First-principles data

- indium monosulfide (InS) (P41212, #92): r2SCAN+D3(BJ) calculated smallest direct gap 2.411 eV [measured: InS (Pnnm): smallest direct gap 2.44 eV (single crystal, 300 K, optical measurements)]
- ordered MgGe0.5Si0.5O3 (Cc, #9), uniaxial strain ∥ [001]: +1.2%: PBE0@PBE calculated smallest direct gap 6.220 eV
- Ba2HgSbBi (Cmc21, #36), (001) biaxial strain, ε = -1.5%: HSE calculated smallest direct gap 0.264 eV
- Al7PAs2Sb4 (R3m, #160), at a pressure of 2 GPa: r2SCAN0 calculated smallest direct gap 2.045 eV
- AgGaP2Se6 (P-31c, #163), (0001) biaxial strain, ε = +0.5%: HSE06+D3 calculated smallest direct gap 1.540 eV [measured: unstrained AgGaP2Se6 (α, orthorhombic, Pbca): band gap 2.6 eV]
- Ge3SeTe2 (P3m1): rSCAN calculated smallest direct gap 0.854 eV
- Sc4SnSb2Se (I-42m, #121): HSE calculated smallest direct gap 1.124 eV
- cadmium sulfide (CdS) (P3m1, #156): GGA-PBEsol calculated smallest direct gap 1.020 eV [measured: CdS (P63mc): band gap 2.4 eV (295 K)]
- Zn3CdGa2N2O4 (P1), +1.5% uniaxial strain along [100]: r²SCAN calculated smallest direct gap 1.127 eV
- C8H32N4O16P4 (I-4): TASK calculated smallest direct gap 8.187 eV
- Ge3ZrO8 (P-42m, #111), at the lattice parameters of Hf3ZrO8: HSE calculated smallest direct gap 1.419 eV
- MgSnO2 (Imma, #74): GW (G0W0 from HSE06) calculated smallest direct gap 3.487 eV
- barium hexafluorozirconate (BaZrF6) (Fm-3m, #225), (110) biaxial strain, ε = -2.25%: HSE calculated smallest direct gap 9.151 eV, median energy of the optical transitions 14.88 eV, energy relative to the unstrained cell 6.265 meV/atom, mean in-plane stress, positive in tension -1.666 GPa
- Ba2Sc2S5 (Ima2, #46), at the lattice parameters of Ba2Lu2S5: GGA-PBEsol calculated smallest direct gap 1.467 eV
- NaClF (I4/mmm, #139): SCAN0 calculated smallest direct gap 4.828 eV
- CH4N2O (P21212, #18): rVV10 calculated smallest direct gap 5.058 eV
- LiO2F (P42/ncm): RS-DDH calculated smallest direct gap 4.470 eV
- Ca3Ga3Si2SbO14 (P321, #150), (0001) biaxial strain, ε_∥ = +3%, ε_⊥ = 0: HSE calculated smallest direct gap 5.253 eV, hole mass (harmonic mean over directions) 3.420 m_e, energy relative to the unstrained cell 15.24 meV/atom, mean in-plane stress, positive in tension 6.385 GPa
- C2H6Zn (P21/c): revM06 calculated smallest direct gap 7.160 eV
- NiSiS (Pca21, #29): DFT-LDA calculated smallest direct gap 0.686 eV
- CoI3 (C2/m, #12), uniaxial strain ∥ [010]: -1.6%: HSE calculated smallest direct gap 1.597 eV
- Ruddlesden–Popper Li2SrNb2O7 (I4/mmm, #139), (001) biaxial strain, ε = +0.5%: GW (G0W0 from PBE) calculated smallest direct gap 3.454 eV
- In2Hf2O7 (C2/m, #12), at the lattice parameters of Ga2Hf2O7: evGW0@PBEsol calculated smallest direct gap 3.195 eV
- ordered In0.4Ga0.6P0.8Sb0.2 (Cm, #8), uniaxial strain ∥ [010]: -2.4%: r²SCAN calculated smallest direct gap 0.925 eV